First-principles data

At the r²SCAN+rVV10 level, C20H20I2N8 (space group P-1) shows a B/G of 2.36, a longitudinal wave speed c_L of 3.41 km s⁻¹, a transverse wave speed c_T of 1.78 km s⁻¹, an average sound speed v_avg of 1.99 km s⁻¹, a Θ_D of 268 K and an amorphous limit of the lattice thermal conductivity of 0.79 W m-1 K-1.
At the r2SCAN meta-GGA level, La4CuSi3 (lanthanum copper silicide) (space group Pmm2, no. 25) (remark: metallic, and in good metals electrons carry most of the heat) shows a B/G of 1.88, a longitudinal wave speed c_L of 4.26 km s⁻¹, a transverse wave speed c_T of 2.37 km s⁻¹, an average sound speed v_avg of 2.64 km s⁻¹, a Θ_D of 266 K and an amorphous limit of the lattice thermal conductivity of 0.57 W m-1 K-1.
At the r²SCAN+rVV10 level, Sr2ZnSb2 (strontium zinc antimonide) (space group Ibam, no. 72) shows a B/G of 1.77, a longitudinal wave speed c_L of 3.77 km s⁻¹, a transverse wave speed c_T of 2.14 km s⁻¹, an average sound speed v_avg of 2.38 km s⁻¹, a Θ_D of 225 K and an amorphous limit of the lattice thermal conductivity of 0.45 W m-1 K-1. Measurements on Sr2ZnSb2 (P63/mmc) find a longitudinal speed of sound of 3.767 km/s (polycrystal, 295 K, ultrasonic pulse), a transverse speed of sound of 2.174 km/s (polycrystal, 295 K, ultrasonic pulse) and a Debye temperature of 227 K (polycrystal, from elastic constants, from room-temperature ultrasonic sound velocities).
According to r2SCAN meta-GGA, the Sc-Co-Ir-Cu compound Sc4Co2IrCu (space group R-3m, no. 166) (remark: metallic, and in good metals electrons carry most of the heat) has a B/G of 1.84, a longitudinal wave speed c_L of 5.18 km s⁻¹, a transverse wave speed c_T of 2.91 km s⁻¹, an average sound speed v_avg of 3.23 km s⁻¹, a Θ_D of 379 K and an amorphous limit of the lattice thermal conductivity of 0.95 W m-1 K-1.
According to r2SCAN meta-GGA, the Zr-Pd compound Zr3Pd (space group Cmcm, no. 63) (remark: metallic, and in good metals electrons carry most of the heat) has a B/G of 3.46, a longitudinal wave speed c_L of 4.48 km s⁻¹, a transverse wave speed c_T of 2.04 km s⁻¹, an average sound speed v_avg of 2.30 km s⁻¹, a Θ_D of 248 K and an amorphous limit of the lattice thermal conductivity of 0.62 W m-1 K-1.
At the r2SCAN meta-GGA level, HfRh4Zn3 (space group P4/mmm) (remark: metallic, and in good metals electrons carry most of the heat) shows a B/G of 2.35, a longitudinal wave speed c_L of 5.18 km s⁻¹, a transverse wave speed c_T of 2.70 km s⁻¹, an average sound speed v_avg of 3.02 km s⁻¹, a Θ_D of 371 K and an amorphous limit of the lattice thermal conductivity of 1.0 W m-1 K-1.
At the r²SCAN+U level, Na2MnSiO4 (space group Pc, no. 7) shows a B/G of 2.63, a longitudinal wave speed c_L of 6.22 km s⁻¹, a transverse wave speed c_T of 3.12 km s⁻¹, an average sound speed v_avg of 3.50 km s⁻¹, a Θ_D of 443 K and an amorphous limit of the lattice thermal conductivity of 1.2 W m-1 K-1.
At the r²SCAN+U level, perovskite MnVO3 (space group Pnma) shows a B/G of 2.03, a longitudinal wave speed c_L of 8.00 km s⁻¹, a transverse wave speed c_T of 4.36 km s⁻¹, an average sound speed v_avg of 4.86 km s⁻¹, a Θ_D of 672 K and an amorphous limit of the lattice thermal conductivity of 2.0 W m-1 K-1.
According to r2SCAN meta-GGA, the Zr-Ru-In compound ZrRuIn5 (space group P4/mmm, no. 123) (remark: metallic, and in good metals electrons carry most of the heat) has a B/G of 2.30, a longitudinal wave speed c_L of 4.26 km s⁻¹, a transverse wave speed c_T of 2.23 km s⁻¹, an average sound speed v_avg of 2.50 km s⁻¹, a Θ_D of 267 K and an amorphous limit of the lattice thermal conductivity of 0.63 W m-1 K-1.
According to r2SCAN meta-GGA, LaNi3PtB (lanthanum nickel platinum boride) (space group P6/mmm, no. 191) (remark: metallic, and in good metals electrons carry most of the heat) has a B/G of 2.46, a longitudinal wave speed c_L of 4.97 km s⁻¹, a transverse wave speed c_T of 2.55 km s⁻¹, an average sound speed v_avg of 2.86 km s⁻¹, a Θ_D of 355 K and an amorphous limit of the lattice thermal conductivity of 0.97 W m-1 K-1.
At the r2SCAN meta-GGA level, Ba3MgGe2O8 (space group P-3m1) shows a B/G of 1.81, a longitudinal wave speed c_L of 5.41 km s⁻¹, a transverse wave speed c_T of 3.05 km s⁻¹, an average sound speed v_avg of 3.39 km s⁻¹, a Θ_D of 410 K and an amorphous limit of the lattice thermal conductivity of 1.1 W m-1 K-1.
At the r2SCAN meta-GGA level, CoRhAs2 (cobalt rhodium arsenide) (space group P2_1/m, no. 11) (remark: metallic, and in good metals electrons carry most of the heat) shows a B/G of 2.08, a longitudinal wave speed c_L of 5.47 km s⁻¹, a transverse wave speed c_T of 2.96 km s⁻¹, an average sound speed v_avg of 3.30 km s⁻¹, a Θ_D of 403 K and an amorphous limit of the lattice thermal conductivity of 1.1 W m-1 K-1.
At the r2SCAN meta-GGA level, ErNiB4 (erbium nickel boride) (space group Pbam, no. 55) (remark: metallic, and in good metals electrons carry most of the heat) shows a B/G of 1.34, a longitudinal wave speed c_L of 7.28 km s⁻¹, a transverse wave speed c_T of 4.46 km s⁻¹, an average sound speed v_avg of 4.92 km s⁻¹, a Θ_D of 694 K and an amorphous limit of the lattice thermal conductivity of 2.0 W m-1 K-1.
At the r2SCAN meta-GGA level, Ho2CF2 (space group P-3m1, no. 164) shows a B/G of 1.65, a longitudinal wave speed c_L of 5.22 km s⁻¹, a transverse wave speed c_T of 3.02 km s⁻¹, an average sound speed v_avg of 3.35 km s⁻¹, a Θ_D of 411 K and an amorphous limit of the lattice thermal conductivity of 1.1 W m-1 K-1.
According to r2SCAN meta-GGA, ScNi2Rh (space group P4/mmm) (remark: metallic, and in good metals electrons carry most of the heat) has a B/G of 2.26, a longitudinal wave speed c_L of 5.70 km s⁻¹, a transverse wave speed c_T of 3.01 km s⁻¹, an average sound speed v_avg of 3.36 km s⁻¹, a Θ_D of 422 K and an amorphous limit of the lattice thermal conductivity of 1.2 W m-1 K-1.
At the r²SCAN+U level, Ca2NiPtO6 (calcium nickel platinum oxide) (space group C2/m, no. 12) shows a B/G of 3.83, a longitudinal wave speed c_L of 5.51 km s⁻¹, a transverse wave speed c_T of 2.43 km s⁻¹, an average sound speed v_avg of 2.74 km s⁻¹, a Θ_D of 362 K and an amorphous limit of the lattice thermal conductivity of 1.1 W m-1 K-1.
At the r2SCAN meta-GGA level, the Nb-Mn-Co compound Nb3Mn2Co7 (space group R-3m, no. 166) (remark: metallic, and in good metals electrons carry most of the heat) shows a B/G of 2.09, a longitudinal wave speed c_L of 5.50 km s⁻¹, a transverse wave speed c_T of 2.97 km s⁻¹, an average sound speed v_avg of 3.32 km s⁻¹, a Θ_D of 420 K and an amorphous limit of the lattice thermal conductivity of 1.2 W m-1 K-1.
At the r2SCAN meta-GGA level, the Er-Pt-In compound ErPtIn (space group P-62m, no. 189) (remark: metallic, and in good metals electrons carry most of the heat) shows a B/G of 3.16, a longitudinal wave speed c_L of 3.61 km s⁻¹, a transverse wave speed c_T of 1.70 km s⁻¹, an average sound speed v_avg of 1.92 km s⁻¹, a Θ_D of 207 K and an amorphous limit of the lattice thermal conductivity of 0.51 W m-1 K-1.
According to r2SCAN meta-GGA, the Hf-Zr-Co-Al compound Hf3Zr3CoAl2 (space group P-62m, no. 189) (remark: metallic, and in good metals electrons carry most of the heat) has a B/G of 1.83, a longitudinal wave speed c_L of 4.82 km s⁻¹, a transverse wave speed c_T of 2.71 km s⁻¹, an average sound speed v_avg of 3.01 km s⁻¹, a Θ_D of 331 K and an amorphous limit of the lattice thermal conductivity of 0.78 W m-1 K-1.
According to r2SCAN meta-GGA, the La-Cu-Al compound La2Cu2Al (space group Immm, no. 71) (remark: metallic, and in good metals electrons carry most of the heat) has a B/G of 3.51, a longitudinal wave speed c_L of 3.48 km s⁻¹, a transverse wave speed c_T of 1.58 km s⁻¹, an average sound speed v_avg of 1.78 km s⁻¹, a Θ_D of 188 K and an amorphous limit of the lattice thermal conductivity of 0.46 W m-1 K-1.
According to r2SCAN meta-GGA, β-pyrochlore RbOs2O6 has a B/G of 1.61, a longitudinal wave speed c_L of 5.88 km s⁻¹, a transverse wave speed c_T of 3.43 km s⁻¹, an average sound speed v_avg of 3.81 km s⁻¹, a Θ_D of 466 K and an amorphous limit of the lattice thermal conductivity of 1.2 W m-1 K-1. When it is measured, the Debye temperature is 186 K (β-pyrochlore).
At the r²SCAN+U level, HfV2O6 (hafnium vanadium oxide) (space group Cm, no. 8) shows a B/G of 2.17, a longitudinal wave speed c_L of 6.68 km s⁻¹, a transverse wave speed c_T of 3.57 km s⁻¹, an average sound speed v_avg of 3.99 km s⁻¹, a Θ_D of 531 K and an amorphous limit of the lattice thermal conductivity of 1.5 W m-1 K-1.
According to r2SCAN meta-GGA, Rh5ZnB2 (rhodium zinc boride) (space group Immm, no. 71) (remark: metallic, and in good metals electrons carry most of the heat) has a B/G of 2.78, a longitudinal wave speed c_L of 5.74 km s⁻¹, a transverse wave speed c_T of 2.83 km s⁻¹, an average sound speed v_avg of 3.18 km s⁻¹, a Θ_D of 412 K and an amorphous limit of the lattice thermal conductivity of 1.2 W m-1 K-1.
At the r²SCAN+rVV10 level, La2BiSe (lanthanum bismuth selenide) (space group R-3m, no. 166) (remark: metallic, and in good metals electrons carry most of the heat) shows a B/G of 1.83, a longitudinal wave speed c_L of 3.85 km s⁻¹, a transverse wave speed c_T of 2.16 km s⁻¹, an average sound speed v_avg of 2.41 km s⁻¹, a Θ_D of 226 K and an amorphous limit of the lattice thermal conductivity of 0.45 W m-1 K-1.
According to r2SCAN meta-GGA, Y2MoMnSi2C (space group Cm, no. 8) (remark: metallic, and in good metals electrons carry most of the heat) has a B/G of 1.63, a longitudinal wave speed c_L of 6.19 km s⁻¹, a transverse wave speed c_T of 3.59 km s⁻¹, an average sound speed v_avg of 3.99 km s⁻¹, a Θ_D of 462 K and an amorphous limit of the lattice thermal conductivity of 1.1 W m-1 K-1.
At the r2SCAN meta-GGA level, BaGaAsO (space group P6_3mc, no. 186) shows a B/G of 1.85, a longitudinal wave speed c_L of 4.33 km s⁻¹, a transverse wave speed c_T of 2.43 km s⁻¹, an average sound speed v_avg of 2.70 km s⁻¹, a Θ_D of 283 K and an amorphous limit of the lattice thermal conductivity of 0.63 W m-1 K-1.
At the r2SCAN meta-GGA level, the Sc-Pd-Ag compound Sc5Pd4Ag (space group P4/mmm, no. 123) (remark: metallic, and in good metals electrons carry most of the heat) shows a B/G of 3.04, a longitudinal wave speed c_L of 4.87 km s⁻¹, a transverse wave speed c_T of 2.33 km s⁻¹, an average sound speed v_avg of 2.62 km s⁻¹, a Θ_D of 296 K and an amorphous limit of the lattice thermal conductivity of 0.76 W m-1 K-1.
At the r2SCAN meta-GGA level, Fe2RuZnC (iron ruthenium zinc carbide) (space group P4/mmm, no. 123) (remark: metallic, and in good metals electrons carry most of the heat) shows a B/G of 2.00, a longitudinal wave speed c_L of 6.23 km s⁻¹, a transverse wave speed c_T of 3.41 km s⁻¹, an average sound speed v_avg of 3.81 km s⁻¹, a Θ_D of 499 K and an amorphous limit of the lattice thermal conductivity of 1.4 W m-1 K-1.
At the r2SCAN meta-GGA level, Sr2NbN3 (space group C2/c) shows a B/G of 1.92, a longitudinal wave speed c_L of 5.22 km s⁻¹, a transverse wave speed c_T of 2.90 km s⁻¹, an average sound speed v_avg of 3.23 km s⁻¹, a Θ_D of 369 K and an amorphous limit of the lattice thermal conductivity of 0.90 W m-1 K-1.
According to r2SCAN meta-GGA, the Nb-Pd-Pt compound NbPdPt (space group Cmcm, no. 63) (remark: metallic, and in good metals electrons carry most of the heat) has a B/G of 2.47, a longitudinal wave speed c_L of 5.11 km s⁻¹, a transverse wave speed c_T of 2.62 km s⁻¹, an average sound speed v_avg of 2.94 km s⁻¹, a Θ_D of 349 K and an amorphous limit of the lattice thermal conductivity of 0.92 W m-1 K-1.
According to r²SCAN+U, MgNb4VO12 (magnesium niobium vanadium oxide) (space group P1, no. 1) has a B/G of 2.05, a longitudinal wave speed c_L of 6.31 km s⁻¹, a transverse wave speed c_T of 3.43 km s⁻¹, an average sound speed v_avg of 3.83 km s⁻¹, a Θ_D of 494 K and an amorphous limit of the lattice thermal conductivity of 1.4 W m-1 K-1.
According to r²SCAN+rVV10, C16H28N2O5 (space group P1, no. 1) has a B/G of 1.97, a longitudinal wave speed c_L of 4.14 km s⁻¹, a transverse wave speed c_T of 2.28 km s⁻¹, an average sound speed v_avg of 2.54 km s⁻¹, a Θ_D of 375 K and an amorphous limit of the lattice thermal conductivity of 1.2 W m-1 K-1.